First-principles data

We ran PBE+D3(BJ) on a 2D form of Janus SnSSe (3 layers) and found that its hole mass (harmonic mean over directions) is 0.420 m_e.

When Sb substituting for Ge in GeSiO4 [P-421m] (1 in 4) is calculated with vdW-DF-cx (remark: doubtful: it includes the strain energy of another functional's geometry), the substitution energy is 3.49 eV.

When the (100) surface of monoclinic WMo5 [No. 12] (7.7 Å film) is calculated with DFT-r2SCAN, the work function is 4.19 eV.

When the (001) surface of epsilon-Bi2O3 [Pccn] (5.6 Å film) is calculated with DFT-PBEsol, the ionization energy is 6.51 eV.

When the (10-10) surface of Ti2CN [R-3m] (5.2 Å film) is calculated with DFT-PBEsol, the surface energy is 3.88 J/m2.

When the (100) surface of monoclinic Ta4NbC5 [No. 12] (9.1 Å film) is calculated with DFT-PBE, the calculated band gap is 0.00 eV.

We ran DFT-PBEsol on WC-type NbN [No. 187] and found that its volume is 10.6 Å³/atom. Measurements on it find a volume of 10.44 Å³/atom (diffraction).

We ran PBEsol+U on a (10-10)-cut slab of Ti2O (about 10 Å thick) and found that its density of states within about 0.2 eV of the Fermi level is 1.132 states/eV per atom.

We ran WC on a 2D form of monoclinic ScBi2SbTe6 [No. 8] (1 layer) (remark: doubtful) and found that its electron affinity is 3.77 eV.

We ran HSE06@PBE on Zn2GaAlIn2O8 [C2/m] and found that its calculated band gap is 3.23 eV.

When a neutral V(In) center (site 2 of 2) in rhombohedral ScIn2GaO6 [No. 146] (40-atom cell, from the pure elements) is calculated with MACE-MPA-0 (machine-learned potential), the defect formation energy is 6.60 eV.

When the (001) surface of cubic MnGe [No. 198] (9.4 Å film) is calculated with DFT (LDA), the work function is 4.55 eV.

When monoclinic CdZnV2O7 [No. 5] is calculated with DFT-PBE, the mean electron mass is 1.84 m_e.

We ran DFT-PBEsol on a neutral V(Ge) center in rhombohedral SiGe [No. 166] (64-atom cell) and found that its calculated gap between filled and empty levels is 0.000 eV.

When trigonal Ge2Bi2Se5 [No. 164] is calculated with PBE0@PBE (remark: doubtful: the k-mesh, or the interpolation on it, may be too coarse), the calculated smallest direct gap is 1.348 eV.

We ran DFT-r2SCAN on TiWGe [P-62m] and found that its density of states within about 0.2 eV of the Fermi level is 0.776 states/eV per atom.